Compound, Symmetry, Case, Functional, Remark, Result, experiment
BaFe2ZrO6, P4/mmm, -, PW91, doubtful, largest spin moment on one atom 2.355 μB, -
Fe3Ni4Hg, Pmmm, +1.6% isotropic strain within the (001) plane, WC, -, density of states within about 0.2 eV of the Fermi level 0.805 states/eV per atom; spin polarisation near the Fermi level -54.76 %; largest spin moment on one atom 2.792 μB, -
Pb3Zr2HfO9, Amm2, -, SevenNet-l3i5 (machine-learned potential), -, volume 15.0 Å³/atom, -
Re2HfMoS4Se4, -, two-dimensional structure, SCAN, -, calculated smallest direct gap 0.947 eV, -
Al3B5P8, P3m1, -, PBE+D3(BJ), -, density of states within about 0.4 eV of the Fermi level 0.210 states/eV per atom, -
HfCoIr2Si4, Pm, +3% isotropic strain within the (001) plane, PBEsol, -, lattice constant a 5.655 Å; lattice constant b 3.782 Å; lattice constant c 5.562 Å; density 10.45 g/cm³; mean distance to the nearest neighbour 2.367 Å; shortest distance from Co to its first shell of neighbours 2.238 Å, -
rock-salt ScN, Fm-3m, -1.6% uniaxial strain along [110], LDA, -, "density of states within about 0.2 eV of the Fermi level 0.036 states/eV per atom; energy relative to the unstrained cell 3.761 meV/atom; uniaxial stress, positive in tension -6.966 GPa", -
YScN2, P4/mmm, -, PBE, without LO-TO splitting, top optical phonon 514 cm-1, -
WCo2, Fd-3m, -, PBEsol, -, elastic constant C44 186.3 GPa; largest spin moment on one atom 0.215 μB; Poisson's ratio (Hill average) 0.279; longitudinal speed of sound in a polycrystal 6.111 km/s; transverse speed of sound in a polycrystal 3.384 km/s; elastic Debye temperature 495.4 K, -
InGaSSe, -, two-dimensional structure, r2SCAN, doubtful, ionization energy 6.12 eV, -
AuGaNI, R3m, -, r²SCAN+rVV10, -, volume 21.1 Å³/atom, -
ScTaO4, I-4m2, +1.5% uniaxial strain along [100], AM05, -, "hole mass (harmonic mean over directions) 2.113 m_e; energy relative to the unstrained cell 2.879 meV/atom; uniaxial stress, positive in tension 4.658 GPa", -
C, Ia-3, -, Tersoff (force field), -, bulk modulus 386 GPa, "C (diamond, Fd-3m): bulk modulus = 443 GPa"
Ti2N2ClBr, Pmm2, +0.75% isotropic strain within the (001) plane, PBE+D3(BJ), -, volume 17.4 Å³/atom, -
CoRuSi2, P4/mmm, -, PBE, doubtful: it includes the strain energy of another functional's geometry, energy of formation -0.47 eV/atom, -
WMoS2Se2, P3m1, -1.2% isotropic strain within the (0001) plane, LDA (VWN), doubtful: it includes the strain energy of another functional's geometry, energy relative to the unstrained cell -2.108 meV/atom, -
MnCoGe, P6_3/mmc, +1% isotropic strain within the (0001) plane, PET-OMat-S (machine-learned potential), -, "energy relative to the unstrained cell 2.694 meV/atom; mean in-plane stress, positive in tension 3.447 GPa", -
tetragonal silicon disulfide, -, -3% uniaxial deformation along [100], PBE, without LO-TO splitting, top optical phonon 531 cm-1, "unstrained SiS2 (bulk chain structure of edge-sharing tetrahedra, Ibam): highest zone-centre phonon = 630 cm⁻¹ (Raman)"
PtMoS4, P-3m1, -, optB88-vdW, doubtful, density of states within about 0.2 eV of the Fermi level 0.211 states/eV per atom, -
WMo3S8, Imm2, -, GFN1-xTB (tight binding), doubtful: it relaxed to a cell whose proportions differ from the given one's by over 8%, mean electron mass 0.83 m_e, -
face-centered cubic ruthenium metal, -, -, PBEsol, -, elastic constant C44 272.7 GPa; Poisson's ratio (Hill average) 0.246; longitudinal speed of sound in a polycrystal 6.995 km/s; transverse speed of sound in a polycrystal 4.059 km/s; elastic Debye temperature 565.0 K, "Ru (A3, P63/mmc): Debye temperature = 580 K; Ru (P63/mmc): longitudinal speed of sound = 6530 m/s, or 6.53 km/s; Ru (hcp, P63/mmc): Poisson's ratio = 0.25 (298 K, annealed), transverse speed of sound = 3740 m/s"
MoWO5, I4mm, -, PW91, -, volume 17.9 Å³/atom, -
Mg5In, P-62m, +2.4% isotropic strain within the (0001) plane, PBEsol, -, calculated band gap 0.00 eV, -
TaMo2C3, P-6m2, -0.8% uniaxial strain along [0001], PBE, -, "density of states within about 0.4 eV of the Fermi level 0.400 states/eV per atom; energy relative to the unstrained cell 1.624 meV/atom; uniaxial stress, positive in tension -6.098 GPa", -